r²SCAN run on L21 TiFe2Ga, neutral vacant Ga site, 32 atoms/cell (remark: doubtful) finished: average outward displacement of the defect's nearest neighbors = -0.292 Å, maximum change in position of a host atom = 0.292 Å
HSE06 run on hexagonal TiCrP (P-62m, #189) finished: cell volume per atom = 12 Å3/atom [observed: volume 12.96 Å³/atom (diffraction)]